{"formula": "Rh2AgGa2", "sg": "P4/mbm", "xc": "r2SCAN+D3(BJ)-ATM", "volume [Å³ per atom]": 15}
{"formula": "Y2CuGa", "sg": "No. 123", "xc": "MACE-MPA-0 (machine-learned potential)", "volume [Å³ per atom]": 22}
{"formula": "InAlGaP2As", "sg": "No. 5", "xc": "r2SCANh", "volume [Å³ per atom]": 23}
{"formula": "V3NiIr2", "sg": "No. 12", "xc": "SevenNet-0 (machine-learned potential)", "remark": "doubtful: it relaxed to a cell whose proportions differ from the given one's by over 8%", "volume [Å³ per atom]": 13}
{"formula": "Cu3AgGa4O8", "sg": "No. 166", "xc": "PBE0+SOC", "volume [Å³ per atom]": 11}
{"formula": "In2GaAl2Sb5", "sg": "I-4m2", "xc": "r²SCAN", "volume [Å³ per atom]": 32}
{"formula": "Cs2AgNbS4", "sg": "Fddd", "xc": "r²SCAN", "volume [Å³ per atom]": 33, "experiment": "volume = 32.21 Å³/atom (diffraction)"}
{"formula": "CdSnAsSb", "sg": "No. 160", "xc": "r²SCAN", "volume [Å³ per atom]": 32}
{"formula": "HfTi4N4", "sg": "No. 87", "xc": "SevenNet-0 (machine-learned potential)", "volume [Å³ per atom]": 11}
{"formula": "Hf3CoGa3", "sg": "No. 12", "xc": "PBEsol", "volume [Å³ per atom]": 17}
{"formula": "In3Ga2P5", "sg": "C2", "xc": "r²SCAN", "volume [Å³ per atom]": 23}
{"formula": "ScCuOS", "sg": "No. 129", "xc": "MACE-MPA-0+D3(BJ) (machine-learned potential)", "volume [Å³ per atom]": 13}